According to WC, CuMoNbTi (#216) ((001)-plane biaxial strain: +1%, cell clamped out of plane) has a calculated band-gap energy of 0.00 eV.
According to LDA, CuAg5 (#47) has a frequency of the lowest Γ-point optical mode (negative values denote imaginary frequencies) of 52.55 cm^-1.
According to PET-OMat-S+D3(BJ) (machine-learned potential), RuTiLiP (#216) has a heat of formation of -0.78 eV/atom.
At the r²SCAN level, PdCoZr4 (#123) (remark: doubtful) shows a heat of formation of -0.35 eV/atom.
According to BEEF-vdW, NbRh (P4/mmm) (-0.8% biaxial strain in the (100) plane) has a mean atomic volume of 15.9 Å^3/atom. Experiment gives unstrained NbRh (P4/mmm) a volume of 15.38 Å³/atom (diffraction).
At the HSE06 level, Sr2Ca2Zn2P2BiSb (#8) shows a calculated minimum direct band gap of 0.742 eV.
According to PBEsol, SnAu5 (#155) (pressurized to 20 GPa) has an electronic density of states near the Fermi level (within about 0.2 eV) of 0.240 states/eV per atom.
According to GLLB-SC, tripotassium bismuthide (K3Bi) (#194) (using the K3Sb cell parameters) has a calculated minimum direct band gap of 1.841 eV.
At the AM05 level, MnCaS2O8 (#12) (remark: doubtful: it includes the strain energy of another functional's geometry) shows a heat of formation of -1.79 eV/atom.
According to PBEsol, Hg4PbSe2Te3 (#119) has a heat of formation of -0.13 eV/atom.
According to PET-OMat-S+D3(BJ) (machine-learned potential), Mg2BaSeS2 (#71) has a heat of formation of -1.69 eV/atom.
At the SCAN0 level, PtSnS4 (#164) (+1.5% uniaxial deformation along [1-100]) shows a calculated minimum direct band gap of 3.019 eV.